| Crystal | Symmetry | System | Method | Remark | Result | measured |
|---|---|---|---|---|---|---|
| KCaIrH6 | F-43m, no. 216 | - | DFT (r2SCAN) | - | formation energy -0.60 eV/atom | - |
| CsAs4O6Br | P6/mmm, no. 191 | - | the Bethe-Salpeter equation (on r²SCAN's bands) | - | BSE binding energy of the lowest singlet exciton 0.764 eV; splitting between the lowest singlet and the lowest bright exciton 0.000 meV; energy spacing from the lowest singlet exciton (S1) to the first nondark one 0.000 meV; total oscillator strength of the first bright excitonic transition 6.07 per nm³; oscillator strength of the first bright exciton along its strongest polarization direction 9.1 per nm³; exciton singlet–triplet splitting 446.6 meV | - |
| CsUTaO6 | Pnma | - | DFT (r2SCAN) | - | K0 72 GPa | - |
| YTcSi | P4/nmm, no. 129 | - | DFT (r2SCAN) | - | maximum magnetic moment on an individual atom 0.51 μB; saturation magnetic polarisation Js 0.04 T; absolute value of the spin polarization at EF 37 %; energy of the lowest non-ferromagnetic order relative to the ferromagnetic state 9.8 meV per magnetic atom | - |
| Ti4CNH2 | R-3m, no. 166 | - | DFT (r2SCAN) | - | theoretical density 4.72 g/cm³; energy relative to the most stable decomposition products 75 meV atom⁻¹; cohesive energy of the solid 5.47 eV/atom; DOS at the Fermi level 0.50 per eV per atom | - |
| NaBiSn2Te4 | Cmmm | - | r²SCAN+rVV10 | - | cell volume per atom 31.9 Å³ per atom | - |
| NaGaSi2N4 | I-4 | wavelength: 1064 | at 1064 nm, r²SCAN carried to HSE06's gap by Miller's rule | - | largest phase-matchable effective SHG coefficient at 1064 nm 0.00 pm/V; squared phase-matched non-linear coefficient over refractive index cubed at 1064 nm 0.00 pm²/V²; d_powder(1064 nm) 1.47 pm/V; max. d_SHG (all polarizations parallel, λ = 1064 nm) 2.00 pm/V | - |
| Sr2PtZnGe2 | P-6m2, no. 187 | - | r²SCAN+rVV10, from the Fermi surface | - | direction-averaged plasma frequency 4.25 eV | - |
| U2Os3Ga | P63/mmc, no. 194 | - | r²SCAN, from the Fermi surface | - | direction-averaged plasma frequency 2.79 eV | - |
| Mg2PdH2 | I4/mmm, no. 139 | - | DFT (r2SCAN) | - | net magnetic moment μ 0.00 μB per atom | - |
| monoclinic LiYO2 | - | - | hybrid DFT (HSE06) | - | cell volume per atom 12.9 Å³ per atom | volume 12.87 Å³/atom (diffraction) |
| YbTiN2 | R-3m | - | DFT (r2SCAN) | metallic, and in good metals electrons carry most of the heat | Debye-averaged speed of sound 4.63 km/s; max. P-wave velocity VP over all directions 6.99 km/s; lowest elastic wave velocity along any direction 4.10 km/s; acoustic impedance Z (polycrystal) 63.1 MRayl; minimum lattice thermal conductivity at 300 K (Cahill model) 1.35 W/m·K | - |
| Ca2InS3 | I4/mmm | - | r²SCAN+rVV10 | - | cell volume per atom 22.7 Å³ per atom | - |
| Cs2Rb2PtH4 | I4/mmm, no. 139 | - | r²SCAN+rVV10 | - | net magnetic moment μ 0.00 μB per atom | - |
| LiAuSb | F-43m | - | DFT (r2SCAN) | - | line resistivity at 8 nm linewidth and 300 K (square cross-section, r2SCAN) 24.2 μΩ-cm | - |
| Tb4Sb3 | I-43d, no. 220 | - | DFT (PBEsol) | - | full-QHA αV/3 at 300 K (PBEsol) 12.5 10⁻⁶/K; PBEsol percentage of the other modes' thermal expansion cancelled at 300 K by phonons that stiffen on expansion 0.0 % | - |
| Ga9As7S2Cl2 | Cmc21, no. 36 | - | vdW-DF3-opt2 | - | net magnetic moment μ 0.00 μB per atom | - |
| Li2BeB | P21/m | - | DFT (r2SCAN) | - | cell volume per atom 13.1 Å³ per atom | - |
| CaAu2 | I4/mmm | wavelength: 633, thickness: 10 | DFT (PBEsol) | - | smallest principal plasma frequency ħω_p 4.37 eV; Ep,mid/Ep,max of the three principal plasma energies 0.75; width of the transparency window above the lowest plasmon 0.00 eV; spectral reflectance at 633 nm 68 %; −ε1/ε2 at 633 nm 0.35; lightness index L* 86 | - |
| Zr(SCN)2S | C2/m, no. 12 | - | r²SCAN+rVV10 | without LO-TO splitting | ω_max(Γ) 2165 cm-1 | - |
| Li10Ti2Si3O15 | Cmc21, no. 36 | - | hybrid DFT (HSE06) | - | calculated energy band gap 5.49 eV | - |
| HfTi4Ta | P6/mmm, no. 191 | - | DFT (r2SCAN) | - | formation energy 0.04 eV/atom | - |
| indium selenide iodide (InSeI) | Pnma, no. 62 | - | HSE06+D3 | - | formation energy -0.61 eV/atom | - |
| potassium hexafluoroarsenate(V) (KAsF6) | R-3, no. 148 | - | DFT (r2SCAN) | - | high-frequency dielectric constant 1.91 | - |
| HfTcSb | Pnma, no. 62 | - | DFT (r2SCAN) | - | net magnetic moment μ 0.00 μB per atom | - |
| rock-salt potassium bromide | Fm-3m, no. 225 | - | r²SCAN+rVV10 | - | cell volume per atom 35.0 Å³ per atom | volume 35.94 Å³/atom (diffraction) |
| Ba2PbTiO6 | Fm-3m | - | hybrid DFT (HSE06) | - | calculated energy band gap 2.95 eV | - |
| K3AgBr4 | Pm-3m, no. 221 | - | optB86b-vdW | - | theoretical density 3.55 g/cm³; energy relative to the most stable decomposition products 64 meV atom⁻¹ | - |
| wurtzite MnO | P63mc | - | r²SCAN+U, at 0 K, by one route | - | spontaneous polarisation 79.1 μC/cm² | - |
| LaNi2 | I41/amd, no. 141 | - | PBEsol, harmonic | - | PBEsol frequency of the lowest zone-center optical mode (imaginary given as negative) 75 cm-1; GGA-PBEsol frequency of the top Gamma-point phonon excluding the LO shift 258 cm-1; lowest phonon frequency at cell-doubling q-points (PBEsol, negative if imaginary) 38 cm-1; most negative imaginary-mode wavenumber calculated with the PBEsol functional (0 if none) 0 cm-1; maximum phonon frequency (PBEsol) 258 cm-1; PBEsol mean phonon frequency ⟨ω⟩ 130 cm-1 | - |
| thallium bismuth ditelluride (TlBiTe2) | R-3m, no. 166 | - | vdW-DF-cx | - | calculated energy band gap 0.26 eV | - |
| LiNbO3-type ZnSnO3 | R3c | - | DFT (r2SCAN) | - | shear modulus G 84 GPa; Young's modulus E 221 GPa | - |